## ZnMnSi2O6 [P21/c], (010) surface
r²SCAN+U results
surface energy per unit area: 0.88 J/m^2

## YTaPt₆ [#123]
r2SCAN results
E_f: -0.92 eV atom⁻¹

## Rb₂TiAs₂O₈ [#62]
r2SCAN results
calculated band gap: 4.41 eV

## 1T-PtSe₂, scheme: MBD-FI, parts: layers
the tool for HSE06 with many-body dispersion results
exfoliation energy (HSE06, no vdW correction): -10.9 meV/Å²

## Pd3Cu13 [Amm2]
r2SCAN results
crystal density: 9.77 g/cm^3
E_hull (compound itself excluded from the hull): 13 meV/atom
cohesive energy per atom: 4.00 eV atom⁻¹
total density of states (TDOS) at EF: 0.29 per eV per atom

## SnGeTe₂ [#6], C at an interstitial site (Cᵢ)
a hydrogen-like model (on r²SCAN+rVV10's band mass) results
remark: a hydrogen-like estimate
acceptor level position above Ev: 0.00 eV
depth of the deepest CTL from the closest band edge: 0.00 eV

## RbFe₂P₂ [#139]
r2SCAN results
net magnetization: 0.00 μB per atom

## Ta5Mo11 [Pm]
r2SCAN results
E_f: -0.12 eV atom⁻¹

## NaAu₄Cd₂ [#139], face: (1 1 0)
r2SCAN results
γ_(110) for the most stable termination: 0.60 J/m^2

## Ag₂CdZn₃Ga₂S₈ [#1]
r²SCANh results
E_f: -0.82 eV atom⁻¹

## Cu₂MgGeTe₄ [#121]
HSE06 results
calculated band gap: 0.87 eV

## HfCuGe(010) [#62]
PET-MAD, on structures that it relaxed and DFT didn't results
remark: on (010), C next to Cu, Ge and Hf, O to Cu and Hf
MLIP energy of adjacent coadsorbed CO fragments (MLIP-relaxed structures): -2.95 eV

## SrZn(CO₃)₂ [#148], neutral vacant O site (Va_{O})
r2SCAN results
ΔM_tot per vacancy: 0.00 μB

## Fe₃Ir [#225]
r2SCAN results
bulk modulus B0: 222 GPa

## TlAgSe [Pnma]
r²SCAN+rVV10 results
E_f: -0.30 eV atom⁻¹
expt.: formation enthalpy -74.3 kJ/mol (298 K, EMF)

## matlockite-type BaIF [#129]
r2SCAN results
E_f: -3.20 eV atom⁻¹

## Bi8ReAs7S24 [P1]
r²SCAN+rVV10 results
crystal density: 5.55 g/cm^3
E_hull (compound itself excluded from the hull): 98 meV/atom
cohesive energy per atom: 3.34 eV atom⁻¹

## CrZr₃₁N₃₂ [#221]
r2SCAN results
V/N: 12.0 Å³/atom

## SmNiSi₃(111) [#65], NM calculation
r2SCAN results
surface energy per unit area: 1.47 J/m^2

## SnMo₃₁S₆₄ [#187]
r²SCAN+rVV10 results
net magnetization: 0.00 μB per atom

## Na8Cu5O10 [Cm]
r2SCAN results
calculated Eg^dir: 0.36 eV

## LaCu₂O₄ [#15]
HSE06 results
V/N: 12.0 Å³/atom

## Cu₉SbAs₂S₁₂(112) [#121]
r2SCAN results
surface energy per unit area: 0.36 J/m^2

## niocalite (Ca₇NbSi₄O₁₇F)
HSE06 results
calculated Eg^dir: 5.59 eV

## Nd4O4S3 [Amm2]
HSE06 results
remark: 4f levels left out
calculated band gap: 3.25 eV

## Al₇W₁₂MoO₄₈ [#1]
r2SCAN results
V/N: 15.7 Å³/atom

## Pd₄Ge(1-11) [#2]
r2SCAN results
r2SCAN molecular adsorption energy of H₂S: -0.78 eV

## Nb₃Ni₂ [#139]
r2SCAN results
remark: −1.99 eV on another face
adsorption energy E_ads of Cl at the r2SCAN level: -2.92 eV

## Sm2MgSe4 [Fd-3m]
r2SCAN results
remark: 4f moments left out
net magnetization: 0.00 μB per atom

## Al₂SiTe [#122]
HSE06 results
calculated Eg^dir: 1.59 eV
calculated Eg^SOC: 1.47 eV
crystal density: 3.30 g/cm^3
E_hull (compound itself excluded from the hull): 36 meV/atom

## BaSn₂Br₆ [#162]
HSE06+D3 results
calculated Eg^dir: 3.32 eV
calculated Eg^SOC: 3.23 eV
crystal density: 4.27 g/cm^3
E_hull (compound itself excluded from the hull): 78 meV/atom

## Ti₅TaN₆ [#12]
r2SCAN results
crystal density: 7.20 g/cm^3
E_hull (compound itself excluded from the hull): 39 meV/atom
cohesive energy per atom: 6.82 eV atom⁻¹
total density of states (TDOS) at EF: 0.43 per eV per atom